Calculated properties

- Ba2BiTaO6 (R-3), neutral Ba vacancy, 40-atom cell, from the pure elements: DFT-r2SCAN (remark: doubtful: it includes the strain energy of another functional's geometry) formation energy 7.2 eV
- InGaPSb (R3m), neutral interstitial H (H_i), 28-atom simulation cell, with respect to the elemental phases: DFT-PBE formation energy 0.6 eV
- sellaite (MgF2), (110) face, 13.1 Å thin film: r2SCAN+D4 electron affinity 2.4 eV
- B2 RuAl(110) slab (Pm-3m), 4.2 Å thin film: DFT-PBE mean distance to the nearest neighbour 2.578 Å, distance between the film's outermost nuclei 2.112 Å, shortest distance between two atoms 2.578 Å
- In2Al3As4Sb (Cm), Te substituting for As (site 4 of 4), 1 in 12: r2SCAN+rVV10 (remark: doubtful) net spin moment of the cell 0.333 μB, largest spin moment on one atom 0.014 μB
- InGaAlSb3(11-20) slab (P3m1), 6.7 Å thin film: DFT-PBE surface energy 0.4 J/m2
- β-Si3N4(0001) slab, 7.2 Å thin film: RPBE electron affinity 3.6 eV [experiment: Si3N4 (amorphous): electron affinity = 2.1 eV]
- Sc3Pb(100) slab (I4/mmm), 6.5 Å thin film: PET-MAD-S 1.6 (machine-learned potential) surface energy 1.2 J/m2
- W3GeSi5 (Fmm2), vanadium-for-W substitution (next to 1 Ge and 9 Si), 1-in-9 replacement: DFT-PBEsol (remark: doubtful) density of states within about 0.4 eV of the Fermi level 0.191 states/eV per atom
- TaNbP2 (Imm2), (010) surface, 6.6 Å film: DFT-PBEsol surface energy 2.9 J/m2
- HfMoN2 (P-6m2), (11-20) surface, 5.4 Å film: DFT-PBE (remark: doubtful: it includes the strain energy of another functional's geometry) surface energy 0.9 J/m2
- CsVBr3 (P6_3/mmc): DFT-PBE (remark: not the ground state) largest spin moment on one atom 2.717 μB [experiment: ordered moment = 1.87 μB (for V, neutron diffraction)]
- MnP2SnSeS5, 2D slab: DFT-r2SCAN hole mass (harmonic mean over directions) 0.646 m_e, largest spin moment on one atom 4.296 μB
- Cs2KRbS6 (Cm), (010) surface, 15.3 Å film: vdW-DF-cx ionization potential 4.1 eV
- LiGaS2 (P-3m1): DFT-PBEsol (remark: doubtful) lowest optical phonon at the zone centre (negative if imaginary) 160.3 cm⁻¹
- LiBiO3 (R-3c), (11-20) surface, 10.9 Å film: TPSS electron affinity 7.2 eV
- In6SbAs2P3 (P31m), Fe-for-In substitution (Fe_In) (next to 2 As, 1 P and 1 Sb), 1-in-18 replacement: DFT-r2SCAN lattice constant a 7.388 Å, lattice constant c 7.032 Å, mean distance from the doped site to its 4 nearest neighbours 2.460 Å, change in volume per atom -1.405 %
- CeTe3 (Cmcm), sheet, 2 layers: PBE+D3(BJ) work function 4.6 eV
- cristobalite-like BPO4, neutral B-on-P antisite defect (B_P), cell size N_atoms = 30: DFT-PBEsol net spin moment of the cell 2 μB, largest spin moment on one atom 0.319 μB
- A-type La2O3(0001) slab, 18.1 Å thin film: DFT-PBE (remark: doubtful: it includes the strain energy of another functional's geometry) surface energy 0.6 J/m2
- YPtSb (F-43m), Zr substituting for Y, 1 in 8: MACE-MPA-0+D3(BJ) (machine-learned potential) substitution energy 0.6 eV
- PtPdSe2S2 (P2_1), neutral vacancy on the Se sublattice (V_Se) (site 1 of 2), 24-atom simulation cell, with respect to the elemental phases: rev-vdW-DF2 formation energy 2.4 eV
- Ni3Sn2Sb2(001) slab (C2/m), 5.0 Å thin film: DFT-r2SCAN density of states within about 0.2 eV of the Fermi level 0.556 states/eV per atom
- Zn2PBr (P3m1), 2D slab, 1-layer: DFT-HSE06 calculated band gap 1.2 eV
- SnGe (I-4m2): DFT-PBE volume 30 Å³/atom
- ZnCd2Hg3S3Te3 (Cm): PET-OMat-S (machine-learned potential) volume 30 Å³/atom
- Mn3Sn (P63/mmc), (0001) surface, 4.2 Å film: DFT-PBEsol density of states within about 0.2 eV of the Fermi level 1.384 states/eV per atom, spin polarisation near the Fermi level 13.44 %, largest spin moment on one atom 2.686 μB
- HfCoNiSi2 (I-4m2): PET-OMat-S (machine-learned potential) lowest optical phonon at the zone centre (negative if imaginary) 135.1 cm⁻¹
- Sb4Se3Te3 (Cm), 2D slab, 2-layer-thick film: DFT (LDA) cleavage energy 0.3 J/m2
- BiSbTe3, 2D slab: rSCAN (remark: doubtful) electron affinity 4.3 eV
- Ga3AlAs4 (Amm2): DFT (LDA) calculated widest gap near the Fermi level 0.470 eV, calculated gap between filled and empty levels 0.470 eV [experiment: Ga0.75Al0.25As (alloy, F-43m): band gap = 1.81 eV (film, 300 K, direct, reflectivity)]
- ZrTiN2(110) slab (P4/mmm), 6.6 Å thin film: DFT (LDA) density of states within about 0.2 eV of the Fermi level 0.441 states/eV per atom